Simulation summary

PBE0@PBE run on CsO₃Cl [R3m], -0.75% (112̄0) biaxial strain finished: theoretical Eg (direct) = 7.835 eV
HSE03 run on HfGeO4 [Cmmm] finished: theoretical Eg (direct) = 2.906 eV
RPBE+D3 run on cubic LaAlO₃ [Pm3̄m], +1% (111) biaxial strain finished: theoretical Eg (direct) = 3.604 eV [measured: unstrained LaAlO3 (R-3c): band gap = 5.6 eV (single crystal, optical measurement)]
GGA-PBEsol run on ordered Ta₁.₅Nb₀.₅O₅ [Pmm2], -1% (100) biaxial strain finished: theoretical Eg (direct) = 2.276 eV
PBE+D3(BJ) run on SnGeSiN₄ [Pm], +2% equibiaxial strain in (001), other strain components zero finished: theoretical Eg (direct) = 1.237 eV
GGA-PBE run on 3C-SiC [F4̄3m] finished: theoretical Eg (direct) = 4.530 eV [measured: smallest direct gap = 6.0 eV (3C, 298 K)]
HSE run on MoTe₂, ultrathin sheet finished: theoretical Eg (direct) = 1.601 eV
PBEsol0 run on AuCNS [P63mc] finished: theoretical Eg (direct) = 2.554 eV
PBE0@PBE run on CaZn₂O₃ [C2] finished: theoretical Eg (direct) = 4.156 eV
mBJ run on cubic perovskite SnTiO₃ finished: theoretical Eg (direct) = 1.414 eV
PBE+D3(BJ) run on K2Au4CdS4 [Ibam] finished: theoretical Eg (direct) = 2.108 eV
GW (G0W0 from PBE) run on A-type Y2O3 [P-3m1] finished: theoretical Eg (direct) = 6.080 eV [measured: Y2O3 (cubic, Ia-3): band gap = 5.6 eV]
HSE06@PBE run on Al₃AsSb₂ [Imm2] finished: theoretical Eg (direct) = 1.693 eV
GGA-PBEsol run on Pb₃ZrTi₂O₉ [P4mm], +2% (001) biaxial strain finished: theoretical Eg (direct) = 1.791 eV
GGA-PBE run on YAlN₂ [P3̄m1] (remark: doubtful: the gap is so narrow that the bands may be crossed or inverted) finished: theoretical Eg (direct) = 0.860 eV
PBE0@PBE run on HfSn2S5Se, sheet finished: theoretical Eg (direct) = 2.620 eV